Calculated properties

WReS2Se2 (space group P-6m2)
functional: LDA
net moment: 0.00 μB/atom

tetragonal Hf1 N2 V1 W2 (space group #99)
functional: PBE
density of states within about 0.2 eV of the Fermi level: 0.407 states/eV per atom

Y3AlO6 (space group Cm)
functional: PBE
density: 4.832 g/cm³
mean distance to the nearest neighbour: 2.063 Å
lattice constant a: 13.80 Å
lattice constant b: 3.488 Å
lattice constant c: 5.983 Å
β of the conventional cell: 111.6 °

orthorhombic S4 Sn1 W1 (space group #74), [010] axis strained uniaxially by +1%
functional: rev-vdW-DF2
density of states within about 0.4 eV of the Fermi level: 0.397 states/eV per atom

Nb2AsP (space group Cm), +1% uniaxial strain along [100]
functional: PET-OMAD-S (machine-learned potential)
energy relative to the unstrained cell: 0.750 meV/atom
uniaxial stress, positive in tension: 1.513 GPa

trigonal C1 Hf1 N2 Nb2 (space group #156), (0001) plane strained biaxially by +1.5%
functional: LDA
volume: 11.0 Å³/atom

vacancy-ordered double perovskite rubidium hexachloroplatinate(IV)
functional: TASK
theoretical smallest direct gap: 2.445 eV

trigonal Au1 O1 S1 Y1 (space group #156)
functional: PBEsol
volume: 22.2 Å³/atom

nickeline (NiAs) (space group P63/mmc), -2.4% biaxial strain in the (0001) plane
functional: PBE
volume: 14.2 Å³/atom
experimental value: unstrained NiAs (P63/mmc): volume = 14.07 Å³/atom (diffraction)

NbW2C3 (space group P3m1), P3m1 order with 17% unlike pairs
functional: PBEsol
density of states within about 0.4 eV of the Fermi level: 0.495 states/eV per atom

rutile (titania)
functional: PBE
lattice constant a: 4.648 Å
lattice constant c: 2.970 Å
density: 4.135 g/cm³
mean distance to the nearest neighbour: 1.962 Å
experimental value: a = 4.594 Å (rutile), density = 4.23 g/cm³ (rutile, from specific gravity)

orthorhombic MnCoSi, under +3% shear between [010] and [100]
functional: PBE
density of states within about 0.4 eV of the Fermi level: 0.652 states/eV per atom
spin polarisation near the Fermi level: -24.73 %
largest spin moment on one atom: 2.927 μB
energy relative to the unstrained cell: 3.735 meV/atom
shear stress: 3.320 GPa
experimental value: unstrained MnCoSi (Pnma): ordered moment = 2.2 μB (for Mn, roughly, in the non-collinear state)

Fe3Pt2 (space group P4/mmm), no spin
functional: LDA
density of states within about 0.4 eV of the Fermi level: 1.840 states/eV per atom

AgCuBr2 (space group P3m1), +1.5% biaxial strain in the (0001) plane, other dimensions held
functional: GFN1-xTB (tight binding)
mean electron mass: 0.54 m_e

GeSi2O6 (space group C222)
functional: GLLB-SC
remark: doubtful
hole mass (harmonic mean over directions): 3.209 m_e

rhombohedral La2 N1 P1 (space group #166), +1% (0001) biaxial strain, out-of-plane dimension fixed
functional: PBE
remark: doubtful
density of states within about 0.2 eV of the Fermi level: 0.090 states/eV per atom

monoclinic Ge2 In1 Sb1 Te5 (space group #8), (100) plane strained biaxially by +3%
functional: SevenNet-0 (machine-learned potential)
energy relative to the unstrained cell: 9.861 meV/atom
mean in-plane stress, positive in tension: 1.470 GPa

tetragonal La1 Na1 O6 Sn2 (space group #121)
functional: PBE
remark: doubtful
hole mass (harmonic mean over directions): 1.571 m_e

hexagonal Co2 Fe1 Pd1 (space group #187)
functional: PBEsol
net moment: 1.54 μB/atom

CrB-type HfAl (space group Cmcm), at 20 GPa
functional: MS2
theoretical band gap: 0.00 eV

MoWS4 (space group C2/m), +1% biaxial strain in the (100) plane
functional: MACE-MPA-0+D3(BJ) (machine-learned potential)
volume: 18.2 Å³/atom

rhombohedral Mo1 O6 V3 (space group #146)
functional: SCAN
density of states within about 0.2 eV of the Fermi level: 0.614 states/eV per atom
spin polarisation near the Fermi level: 39.79 %
largest spin moment on one atom: 1.786 μB

tetragonal O6 Sn1 W1 Yb1 (space group #99)
functional: PBEsol
remark: doubtful
lattice constant c: 8.017 Å

orthorhombic barium iodide (BaI₂) (space group #62)
functional: HSE06@PBE
theoretical band gap: 4.11 eV

trigonal Hg1 Mg3 S3 Se1 (space group #156)
functional: PBE
remark: doubtful
static permittivity: 10.0

hexagonal lead(II) telluride (PbTe) (space group #194), (0001) plane strained biaxially by -1.5%
functional: GW (G₀W₀@PBE)
remark: doubtful: the step to a band edge, which was taken from another method's bands, may not hold here
theoretical band gap: 0.33 eV
experimental value: unstrained PbTe (rock salt, Fm-3m): band gap = 0.31 eV (300 K)

orthorhombic Nb1 Se4 Ti1 (space group #65)
functional: PBEsol
volume: 22.3 Å³/atom

tetragonal Ba4 K1 O1 Sb3 (space group #140)
functional: PBEsol
energy of formation: -1.47 eV/atom

monoclinic HZO (HfZrO₄) (space group #7), (001) plane strained biaxially by -0.5%
functional: HSE06
theoretical band gap: 5.74 eV

monoclinic Cd1 Ga4 Se8 Zn1 (space group #5)
functional: r²SCAN+rVV10
remark: doubtful: it includes the strain energy of another functional's geometry
energy of formation: -0.73 eV/atom

monoclinic B1 In4 P5 (space group #8), (001) plane strained biaxially by -1%
functional: GFN1-xTB (tight binding)
energy relative to the unstrained cell: 1.530 meV/atom
mean in-plane stress, positive in tension: -1.061 GPa

rhombohedral H1 Ni2 (space group #166), [0001] axis strained uniaxially by -0.5%
functional: LDA
theoretical band gap: 0.00 eV